Computed values

We ran TASK on SrYAgTe3 in Cmcm and found that its reciprocal of the direction-averaged inverse hole effective mass is 0.408 m_e. When Cd4Zn3S6Se in R3m (-0.5% biaxial strain in the (0001) plane) is calculated with DFT-r2SCAN, the ΔE vs. the undeformed cell is 0.388 meV per atom and the mean biaxial stress (tension positive) is -0.542 GPa. We ran DFT-HSE06 on RbNaO in F-43m and found that its E_onset (α = 10 μm⁻¹) is 3.918 eV, its reflectance at 589 nm is 7.494 %, its n(589 nm) is 1.754, its 589 nm extinction coefficient is 0.000, its n(193 nm) is 1.381 and its 193 nm extinction coefficient is 0.395. When BeCd3ZnTe5 in R3m is calculated with DFT (LDA), the reciprocal of the direction-averaged inverse hole effective mass is 0.184 m_e. When Cu2CoGeSe4 in I-42m is calculated with PBEsol+DMFT, the computed bandgap is 0.2 eV. We ran r²SCAN+D4 on Ba2H3Br in P-3m1 and found that its ε(0) is 10. When Mn3Rh in Pm-3m (+2.25% biaxial strain in the (001) plane) is calculated with DFT-PBEsol (remark: doubtful), the density of states within about 0.2 eV of the Fermi energy is 0.869 states/eV per atom, the mean carrier speed at the Fermi energy is 3.692 10⁵ m/s, the spin polarisation near the Fermi level is -18.37 %, the maximum spin magnetic moment on a single atom is 2.499 μB, the ΔE vs. the undeformed cell is -103.7 meV per atom and the mean biaxial stress (tension positive) is 0.863 GPa. In experiments on unstrained Mn3Rh (phase not stated), the ordered moment is 3.6 μB (for Mn, 77 K, neutron diffraction). We ran PET-OMat-S (machine-learned potential) on FeTaO4 in I-4m2 (-1.2% biaxial strain in the (001) plane) and found that its V/N is 13 Å^3/atom. We ran DFT-PBEsol on Sc2CS in R3m (+2% biaxial strain in the (0001) plane) (remark: without LO-TO splitting) and found that its highest optical phonon frequency at Γ is 517 cm⁻¹. We ran HSE03 on ZrTiPd in P4/nmm and found that its lowest q = 0 optical phonon frequency ν_opt (minus sign if imaginary) is 81.16 cm⁻¹. When In2Si2O7 in C2/m (-1.6% uniaxial strain along [010]) is calculated with DFT-r2SCAN, the V/N is 12 Å^3/atom. Measurements on unstrained In2Si2O7 (C2/m) find a volume of 11.89 Å³/atom (300 K, diffraction). When LaAgOSe in P4/nmm (+2% uniaxial strain along [001]) is calculated with DFT-r2SCAN, the mean transverse strain ε_trans is -0.487 %.